Simulation summary

Calculations on orthorhombic TiHfZrNbO8 in Pmmm, orthorhombic with revPBE yield a calculated bandgap of 0.00 eV.
Calculations on the (010) surface plane of orthorhombic AlNbO4 in Pnc2, orthorhombic (4.6 Å slab) with DFT (PBEsol) yield an average nearest-neighbor distance of 1.758 Å, a slab thickness d between the centres of the outermost atoms of 4.830 Å and a shortest interatomic distance of 1.701 Å.
With DFT (PBEsol), we obtain for a (100) film of GaAl3 (about 13 Å thick ({211} on the underlying cubic axes)) a density of states N(E) averaged over approximately EF ± 0.2 eV of 0.414 states/eV per atom.
With MACE-MPA-0 (machine-learned potential), we obtain for orthorhombic Hf2SiGeO8 in Immm, orthorhombic a mean atomic volume of 10.7 A^3/atom.
Calculations on rhombohedral Au6SbAsS6 in R3, rhombohedral with RPBE yield a reciprocal of the direction-averaged inverse hole effective mass of 0.704 m0.
Calculations on trigonal WMoSe2Te2 in P3m1, trigonal with rev-vdW-DF2 yield a unit-cell edge length a of 3.418 Å and a lattice parameter c of 13.55 Å.
With MACE-MPA-0 (machine-learned potential), we obtain for the (010) surface plane of orthorhombic IrNiSi2 in Pmc21, orthorhombic (11.9 Å slab) a surface energy σ of 2.41 J/m^2.
With DFT (PBEsol), we obtain for a (100) thin film of ZrO2 (thickness ≈ 8 Å) an ionization energy of 7.38 eV.
With DFT (PBE), we obtain for N substituting for O (1-fold site) in tetragonal PbTiO3 in P4mm (8.33% N) (remark: doubtful) a total magnetization of the cell of 0.184 μB and a maximum local spin moment of 0.074 μB.
Calculations on the (100) surface of VTaO4 in Cmmm (6.6 Å film) with DFT (PBE) yield an electron work function of 4.49 eV.
Calculations on monoclinic Hf2TiS6 in C2/m, monoclinic with PBE+D3(BJ) yield a unit-cell edge length a of 12.90 Å, a unit-cell parameter b of 3.529 Å, a lattice parameter c of 8.332 Å, a D_calc of 5.404 g/cm³, an average nearest-neighbor distance of 2.471 Å and an angle β between the conventional lattice vectors a and c of 104.7 degrees.
Calculations on a neutral N monovacancy (site 2 of 8) in monoclinic GeSi2N4 in Pm, monoclinic (vs. pure elements, 28 atoms/cell) with DFT (PBEsol) (remark: doubtful: it includes the strain energy of another functional's geometry) yield a formation energy E_f of 4.25 eV.
With PET-MAD-S 1.6 (machine-learned potential), we obtain for the (11-20) surface plane of trigonal In2GaAsSb2 in P3m1, trigonal (9.0 Å slab) a surface energy σ of 0.49 J/m^2.
With DFT (PBEsol), we obtain for the (001) surface plane of monoclinic RuNiSi2 in P21, monoclinic (9.1 Å slab) a surface energy σ of 2.14 J/m^2.
With DFT-LDA, we obtain for cubic In4Sb3N in P-43m, cubic a formation energy per atom of 0.08 eV/atom.
Calculations on rock-salt RbH in Fm-3m, cubic with r2SCAN+D3(BJ) yield a mean atomic volume of 26.0 A^3/atom. As measured, it has a volume of 27.50 Å³/atom (diffraction).
With DFT (PBE), we obtain for the (11-20) surface plane of CuPt-ordered AlGaAs2 (8.0 Å slab) an ionization energy of 5.16 eV.
With rSCAN, we obtain for a nanosheet of orthorhombic As in Cmce, orthorhombic (2L) an ionization energy of 4.39 eV.
With DFT (PBE), we obtain for the (001) surface plane of monoclinic Ni2Cu2Al3 in C2/m, monoclinic (11.7 Å slab) an electron work function of 4.37 eV.
Calculations on Ta5MoC6 in C2/m with PET-OMat-S (machine-learned potential) yield a lowest ω_opt(Γ) (< 0 if imaginary) of -56.88 cm⁻¹.
With DFT-LDA, we obtain for a neutral N monovacancy in AlN (periodic cell with 36 atoms) (remark: doubtful: the moment doesn't fit the electron count, so bands are partly filled on this k-mesh) a total magnetization of the cell of 0.555 μB and a maximum local spin moment of 0.087 μB.
With PET-MAD-S 1.6 (machine-learned potential), we obtain for the (11-20) surface plane of hexagonal PbHCl in P63/mmc, hexagonal (3.9 Å slab) a surface energy σ of 0.19 J/m^2.
Calculations on the (110) surface plane of tetragonal AlCu in P4/mmm, tetragonal (15.8 Å slab) with PET-OMat-S (machine-learned potential) yield a surface energy σ of 1.21 J/m^2.
Calculations on In substituting for Pb (site 3 of 3) in trigonal Mg3Pb3S5Se in P3m1, trigonal (on 1 of 12 sublattice sites) with vdW-DF2 (remark: doubtful: it includes the strain energy of another functional's geometry) yield a substitution energy of 0.66 eV.